crystal & symmetry & theory & remark & result & experimental value \\
\hline
zinc-blende GaN & F-43m & SevenNet-l3i5 (machine-learned potential) & - & average volume per atom 11.8 Å³ per atom & GaN (P63mc): volume = 11.52 Å³/atom (diffraction) \\
In$_{2}$ClBr & Amm2, no. 38 & DFT (PBEsol) & - & average volume per atom 29.0 Å³ per atom & - \\
InSbSe$_{2}$Te & R3m, no. 160 & PET-OMat-S+D3(BJ) (machine-learned potential) & without LO-TO splitting & ω$_{max}$(Γ) 187 1/cm & - \\
W$_{2}$MoSe$_{9}$ & P-3m1, no. 164 & r2SCAN meta-GGA & - & formation energy 0.18 eV/atom & - \\